Calculated properties

| compound | symmetry | method | volume [Å³/atom] | expt. |
|---|---|---|---|---|
| rutile-type zirconia | P4₂/mnm | r2SCAN | 12.9 | ZrO2 (P21/c): volume 11.74 Å³/atom (diffraction) |